Computed values

Within PBE, Co2PtGe [Fm-3m] is found to have a net magnetization of 0.68 μB per atom.
Within PBEsol, B2 LaMg [Pm$\bar{3}$m, no. 221] is found to have a ρ of 4.546 g/cm3, a mean nearest-neighbour distance of 3.383 Å, a unit-cell edge length a of 3.907 Å and a ⟨d$_{NN}$⟩ (Mg site, 8-fold coordination) of 3.383 Å. Experiment gives it a = 3.965 Å (CsCl type, 298 K).
Ru$_{2}$Ni [P$\bar{3}$m1, no. 164] was studied in PET-OMat-S (machine-learned potential), where its stiffness matrix element C44 equals 109.3 GPa, its Voigt-Reuss-Hill Poisson ratio ν$_{VRH}$ equals 0.280, its longitudinal acoustic velocity (polycrystalline average) equals 6.126 km s⁻¹, its speed of sound (shear waves, polycrystal) equals 3.386 km s⁻¹ and its θ$_{D}$ from elastic constants equals 477.7 K.
Within SevenNet-0 (machine-learned potential), NaCrTeS$_{4}$ [P2/m, no. 10] (-3% uniaxial strain along [010]) is found to have an E$_{strain}$ of 2.881 meV per atom and an axial stress under uniaxial loading (tensile positive) of -1.292 GPa.
Within PBE, Sc$_{2}$ReO$_{5}$ [P4/n, no. 85] (on the lattice of Y2ReO5) is found to have a hole effective mass m$_{h}$* harmonically averaged over directions of 2.300 mₑ.
Sc2Cl3Br3 [Pm] was studied in PBE (remark: doubtful), where its hole effective mass m$_{h}$* harmonically averaged over directions equals 0.760 mₑ.
4H-ZnS [P6$_{3}$mc, no. 186] (-3% biaxial strain in the (0001) plane) was studied in Stillinger-Weber (force field), where its average volume per atom equals 19.3 Å³ per atom. When unstrained ZnS (4-layer polytype, P63mc) is measured, the volume is 19.81 Å³/atom (diffraction).
Within optB88-vdW, NaLuO$_{2}$ [I4$_{1}$/amd, no. 141] (+0.75% biaxial strain in the (001) plane) is found to have a calculated direct gap E$_{g}$,dir of 3.932 eV.
Within PBE, ordered Zn$_{0.5}$Cd$_{0.5}$CuF$_{4}$ [I422, no. 97] is found to have a unit-cell edge length a of 5.314 Å, a lattice constant c of 10.22 Å, a ρ of 5.258 g/cm3 and a mean nearest-neighbour distance of 1.986 Å.
Within r2SCAN, a two-dimensional structure of ordered PbS$_{0.5}$Se$_{0.5}$ (remark: doubtful) is found to have an average electron effective mass of 0.16 mₑ.
ZrSSe [P$\bar{3}$m1, no. 164] was studied in HSE06@PBE, where its calculated direct gap E$_{g}$,dir equals 2.200 eV.
Ge$_{2}$InSbTe$_{5}$ [Cm, no. 8] was studied in PBE (remark: doubtful: the gap is so narrow that the bands may be inverted), where its hole effective mass m$_{h}$* harmonically averaged over directions equals 0.487 mₑ.
Ruddlesden-Popper Sr$_{2}$ZrO$_{4}$ (-0.8% uniaxial strain along [001]) was studied in HSE06@PBE, where its calculated band-gap energy equals 5.08 eV.
Within rigid-ion Morse (force field), ordered Si$_{0.25}$Ge$_{0.75}$O$_{2}$ [P3m1, no. 156] is found to have an average volume per atom of 19.8 Å³ per atom.
SrFe2HfO6 [R32] was studied in LDA (remark: doubtful: it includes the strain energy of another functional's geometry), where its formation energy per atom equals -2.58 eV/atom.
Within PBE, Ru$_{2}$IrNi [Pmm2, no. 25] (+1.5% uniaxial strain along [100]) is found to have an average volume per atom of 13.4 Å³ per atom.
SnGe [Pmma] (at 6 GPa) was studied in PBEsol+D3(BJ) (remark: doubtful), where its N(E) within ~0.2 eV of E$_{F}$ equals 0.057 states/eV per atom.
Within SevenNet-l3i5 (machine-learned potential), ordered Sn$_{0.5}$Ge$_{0.5}$S$_{1.5}$Se$_{0.5}$ [P1, no. 1] is found to have an average volume per atom of 29.4 Å³ per atom.
ordered NaTa$_{0.5}$Nb$_{0.5}$O$_{3}$ [P4/mmm, no. 123] was studied in RPBE, where its bulk modulus K equals 182 GPa.
ordered Mg$_{0.125}$Zn$_{0.875}$O [P3m1, no. 156] was studied in PBE, where its unit-cell edge length a equals 3.290 Å, its lattice constant c equals 21.13 Å, its ρ equals 5.114 g/cm3 and its mean nearest-neighbour distance equals 2.001 Å.
Within r2SCAN, CsRbMnF$_{4}$ [Pna2$_{1}$, no. 33] is found to have a net magnetization of 0.00 μB per atom.
Cs$_{2}$GeCl$_{3}$I$_{3}$ [R3m, no. 160] was studied in PBEsol (remark: doubtful: the gap is so narrow that the bands may be inverted), where its average electron effective mass equals 0.18 mₑ.
Within PBE, Si$_{2}$GeO$_{6}$ [C2, no. 5] (-0.5% uniaxial strain along [010]) is found to have an average electron effective mass of 0.55 mₑ.
Ag2BiPO6 [R3] (+2.4% uniaxial strain along [0001], other dimensions held) was studied in LDA (remark: doubtful), where its N(E) within ~0.2 eV of E$_{F}$ equals 0.188 states/eV per atom.
Within PBE, InGeSbTe$_{4}$ [I$\bar{4}$m2, no. 119] (at 6 GPa) is found to have a calculated band-gap energy of 0.00 eV.
Within PBEsol, AlCoPtNi [Pmmm] is found to have an average volume per atom of 12.2 Å³ per atom.
Within PBEsol, CoSbS$_{2}$Te$_{2}$ [P$\bar{6}$m2, no. 187] is found to have an average volume per atom of 21.2 Å³ per atom.
A two-dimensional structure of Sb$_{2}$S$_{3}$ (-1% biaxial strain in its plane) was studied in PET-OMAD-S+D3(BJ) (machine-learned potential), where its E$_{strain}$ equals 1.214 meV per atom and its mean in-plane 2D stress (positive = tensile) equals -0.792 N/m.
Within PBE, CaSrTi2O6 [P4mm] is found to have an average volume per atom of 12.2 Å³ per atom.
Within LDA, rock-salt ZnO [Fm-3m] (-2% biaxial strain in the (111) plane) is found to have an average volume per atom of 9.2 Å³ per atom. When unstrained ZnO (P63mc) is measured, the volume is 11.90 Å³/atom (293 K, diffraction).
Within PET-OMat-S (machine-learned potential), Hf$_{3}$Co$_{3}$Ge$_{2}$Si [P$\bar{6}$, no. 174] (remark: without LO-TO splitting) is found to have a highest phonon wavenumber at q = 0 (without LO–TO splitting) of 400 cm^-1.
Within r2SCAN, SnSi$_{13}$ [R3, no. 146] is found to have an average volume per atom of 21.0 Å³ per atom.